First-principles data

Within r2SCAN meta-GGA, a neutral vacancy on the Ge sublattice (site 1 of 3) in Sr2MgPd3Ge4 (P-4m2, tetragonal) (relative to the pure elements, supercell of 30 atoms) is found to have a defect formation energy of 0.99 eV.
The (100) surface of Mg3PdCu (Cmcm) (8.9 Å film) was studied in r2SCAN meta-GGA, where its D(E) averaged from about 0.2 eV below to about 0.2 eV above EF equals 0.389 states/eV per atom.
Within r2SCAN meta-GGA, a neutral vacancy on the Pd sublattice (4-fold site) in Pd3CuO6 (Cmmm, orthorhombic) (30 atoms/cell) is found to have a mean outward displacement of first-shell atoms from the defect site of -0.052 Å and a displacement d_max of the most displaced host atom of 0.128 Å.
Within N12, neutral interstitial N in Ga2Al3N5 (R3m, rhombohedral) (relative to the pure elements, supercell of 40 atoms) (remark: doubtful: it includes the strain energy of another functional's geometry) is found to have a defect formation energy of 4.39 eV.
The (111) surface of Fe3As (Pm-3m, cubic) (8.3 Å slab) was studied in DFT-LDA, where its magnetic moment per atom equals 1.27 μ_B/atom.
Within DFT (PBEsol), BaAgSbSe3 (P21/m) is found to have an effective mass of electrons of 0.26 m_0.
The (001) surface of Ca3Mg2In2 (Immm) (10.5 Å film) was studied in HSE12s, where its D(E) averaged from about 0.2 eV below to about 0.2 eV above EF equals 0.516 states/eV per atom.
A neutral Al-on-Ca antisite (next to 12 Al, 1 Ca and 3 Y) in Ca3YAl8 (P3m1, trigonal) (36 atoms/cell) was studied in r2SCAN-L, where its D(E) averaged from about 0.4 eV below to about 0.4 eV above EF equals 0.526 states/eV per atom.
RbNdS2 (R-3m, rhombohedral) was studied in EV93, where its magnetic moment per atom equals 0.75 μ_B/atom.
Within HISS, a neutral vacancy on the La sublattice (12-fold site) in La2Ni3Ga2 (P2_1/m, monoclinic) (28 atoms/cell) is found to have a D(E) averaged from about 0.4 eV below to about 0.4 eV above EF of 0.430 states/eV per atom.
Within PET-OMAD-S+D3(BJ) (machine-learned potential), rubidium bromide (R3m, rhombohedral) is found to have a modulus of rigidity (Hill average) of 6.11 GPa, a VRH-averaged elastic modulus E of 16.20 GPa, a ν_VRH of 0.327, a longitudinal sound speed in the polycrystalline material of 2.550 km/s, a polycrystalline transverse sound velocity of 1.293 km/s and a Debye temperature (elastic) of 128.8 K. As measured, RbBr (Fm-3m) has a shear modulus of 6.5 GPa (polycrystal, 298 K), a Poisson's ratio of 0.29 (polycrystal, 298 K) and a longitudinal speed of sound of 2.59 km/s (at 298 K). As measured, RbBr (NaCl structure, Fm-3m) has a Young's modulus of 16.71 GPa (polycrystal, 298 K, Voigt-Reuss-Hill average of single-crystal constants, from single-crystal elastic constants), a transverse speed of sound of 1.382 km/s (polycrystal, derived from elastic constants and density, VRH average) and a Debye temperature of 136.3 K (0 K, from elastic constants, low-temperature limit).
Within DFT (PBEsol), Y-site Ca in YCu2Al3 (P6/mmm, hexagonal) (1 of 6 replaced) is found to have a ΔE_sub of 0.64 eV.
The (10-10) surface of Sc4Rh2AuCu (R-3m, rhombohedral) (5.3 Å slab) was studied in HSE06 hybrid DFT, where its work function equals 3.32 eV.
Within TASK, the (010) surface of K2PbSeTe (P2_1/m, monoclinic) (9.0 Å slab) is found to have an E_vac − E_CBM of 0.91 eV.
Within r2SCAN meta-GGA, a neutral Cu-on-Lu antisite in LaLuCu2O2Se2 (P4mm, tetragonal) (relative to the pure elements, supercell of 32 atoms) is found to have a defect formation energy of 7.28 eV.
A neutral S-on-Se antisite (site 1 of 5) in Ta2Mo2S3Se5 (P3m1, trigonal) (48 atoms/cell) was studied in r2SCAN+SOC, where its D(E) averaged from about 0.4 eV below to about 0.4 eV above EF equals 0.345 states/eV per atom.